Calculated properties

Crystal & Space group & Case & experiment & Theory & Result \\
\hline
orthorhombic AlAgO₂ & - & - & band gap = 2.95 eV (powder) & DFT-HSE06 & calculated E_g (direct) 2.60 eV; calculated energy gap including spin-orbit interaction 2.34 eV; crystallographic density D_x 5.39 g/cc; signed distance to the hull of all other phases (positive above) 43 meV per atom \\
monoclinic MgGeV₂O₈ & C2/m, No. 12 & compare: mixture & - & LDA against the same mixture relaxed again & formation energy with respect to competing phases (LDA) 11 meV per atom \\